At the PET-OMat-S+D3(BJ) (machine-learned potential) level, trigonal ScCuTe2 (No. 156) (-1% uniaxial strain along [11-20]) (remark: without LO-TO splitting) shows an ω_max(Γ) of 237 cm⁻¹. At the DFT-LDA level, cubic V2GaO4 (No. 227) shows a volume per atom of 9.7 Å³/atom. According to GGA-PBE, a two-dimensional (2D) nanosheet of PbSe has a calculated minimum direct band gap of 2.002 eV. In the lab, unstrained YAl2Si2 (P-3m1) shows a volume of 20.06 Å³/atom (diffraction). At the PET-OMat-S (machine-learned potential) level, trigonal YAl2Si2 (No. 164) (-1.2% uniaxial strain along [1-100]) shows a volume per atom of 20.0 Å³/atom. Measurements on Se (P3121) find a band gap of 1.8 eV (grey (trigonal)). According to DFT-LDA, trigonal Se (No. 152) has a calculated VBM–CBM gap of 0.34 eV. According to HSE06@PBE, orthorhombic KNaSe (No. 62) has a calculated minimum direct band gap of 3.064 eV. Experimentally, TiO2 (P21/c) has a volume of 8.68 Å³/atom (diffraction). According to GGA-PBEsol, baddeleyite TiO2 has a volume per atom of 9.5 Å³/atom. At the PET-OMAD-S (machine-learned potential) level, YScAlN3 (P3m1) (+1.2% uniaxial strain along [1-100]) (remark: without LO-TO splitting) shows an ω_max(Γ) of 673 cm⁻¹. According to PBE0@PBE, orthorhombic GaB3N2P2 (No. 44) has a calculated minimum direct band gap of 3.312 eV. At the DFT-LDA level, a two-dimensional (2D) nanosheet of MgHgBr4 shows a formation enthalpy of -1.22 eV per atom. At the r²SCAN level, orthorhombic AgLiTa2O6 (No. 65) (on the lattice of NaLiTa2O6) shows a calculated minimum direct band gap of 1.875 eV. At the PET-MAD-S 1.6 (machine-learned potential) level, Ru3Rh (P-6m2) shows a lowest optical phonon frequency at Γ (imaginary shown as negative) of 115.3 cm⁻¹. As measured, Ga2AlN3 (alloy, P63mc) has a band gap of 4.09 eV (film, photoluminescence peak). According to PBE0@PBE, trigonal Ga2AlN3 (No. 156) (+2.4% uniaxial strain along [0001]) has a calculated minimum direct band gap of 4.065 eV. According to GGA-PBE, tetragonal Ca2TiMnO6 (No. 123) (on the lattice of Sr2TiMnO6) has a net magnetization of 0.30 Bohr magnetons per atom. At the r²SCAN level, WMoO6 (Imma) (+3% biaxial strain in the (001) plane, other dimensions held) shows a calculated VBM–CBM gap of 0.40 eV. At the r²SCAN+D3(BJ) level, tetragonal SnZnO2 (No. 99) (at 4 GPa) shows a ΔV/V0 of -9.569 %. According to rev-vdW-DF2, Mo2SSe2Te (P3m1) (P3m1 order with 4% unlike pairs) has a configurational energy relative to the ordered P3m1 structure containing 8% unlike pairs of 2.803 meV atom⁻¹. At the GGA-PBEsol level, V6As5P (P-62m) (at 1.5 GPa) shows a volume per atom of 14.2 Å³/atom. As measured, SnO2 (P42/mnm) has a volume of 11.91 Å³/atom (diffraction). According to PET-MAD-S 1.6 (machine-learned potential), tetragonal rutile SnO2 has a volume per atom of 12.1 Å³/atom. According to GGA-PBE, hexagonal LaNiSnH2 (No. 194) (+1.5% uniaxial strain along [0001]) has a unit-cell parameter a of 4.430 angstrom, a unit-cell parameter c of 8.862 angstrom, a ρ_calc of 7.019 g/cm^3, a mean distance to the closest neighbouring atom of 1.998 angstrom, a minimum first-shell coordination distance d_min of H of 1.601 angstrom and a longest center-to-vertex distance in the H coordination polyhedron of 1.601 angstrom. According to PET-OMat-S (machine-learned potential), alpha-WP2 (+1% biaxial strain in the (100) plane) has an elastic strain energy of 3.173 meV atom⁻¹ and an average in-plane stress (tensile positive) of 3.322 GPa. According to PBE+D3(BJ), monoclinic ZrPtS4 (No. 10) (-0.8% biaxial strain in the (100) plane) has a unit-cell parameter a of 5.663 angstrom, a unit-cell parameter b of 3.580 angstrom, a unit-cell parameter c of 5.779 angstrom, a ρ_calc of 5.885 g/cm^3, a mean distance to the closest neighbouring atom of 2.446 angstrom and a minimum first-shell coordination distance d_min of Zr of 2.540 angstrom. According to GGA-PBEsol, HfPt6Si6 (P6/mmm) has a volume per atom of 15.3 Å³/atom. At the r²SCAN level, monoclinic InVTe4 (No. 10) (+2.25% biaxial strain in the (001) plane) shows a N(E) within ~0.2 eV of EF of 0.672 states/eV per atom, a spin polarisation of the electronic states near the Fermi level of 18.50 % and a maximum local spin moment of 1.529 μB. According to PET-OMAD-S (machine-learned potential), trigonal Zn2SSe (No. 156) has a volume per atom of 20.8 Å³/atom. At the DFT-LDA level, orthorhombic TiSiO4 (No. 65) shows a lowest optical phonon frequency at Γ (imaginary shown as negative) of 107.2 cm⁻¹. Experiment gives unstrained BaTiO3 (Pm-3m) a volume of 12.86 Å³/atom (diffraction). At the GGA-PBEsol level, cubic BaTiO3 (No. 221) (-1.2% uniaxial strain along [111]) shows a volume per atom of 12.4 Å³/atom. Measurements on unstrained CuBS2 (I-42d) find a band gap of 3.61 eV (powder, UV-Vis diffuse reflectance). According to HSE, chalcopyrite CuBS2 (+2.4% biaxial strain in the (001) plane) has a calculated VBM–CBM gap of 2.57 eV. According to GGA-PBEsol, rhombohedral GaP (No. 166) has a lowest optical phonon frequency at Γ (imaginary shown as negative) of 67.14 cm⁻¹. At the GGA-PBEsol level, rhombohedral MgZnSn2O6 (No. 146) (+1.5% biaxial strain in the (0001) plane, other dimensions held) shows a mean distance to the closest neighbouring atom of 2.055 angstrom, a minimum first-shell coordination distance d_min of Sn of 2.049 angstrom and a longest center-to-vertex distance in the Sn coordination polyhedron of 2.159 angstrom. At the r²SCAN level, orthorhombic IrPt2NiAl4 (No. 25) (remark: doubtful: it includes the strain energy of another functional's geometry) shows a formation enthalpy of -0.92 eV per atom. At the GGA-PBE level, Cd3SnS2Se2 (P3m1) (on the lattice of Cd3ZnS2Se2) shows a calculated VBM–CBM gap of 0.75 eV.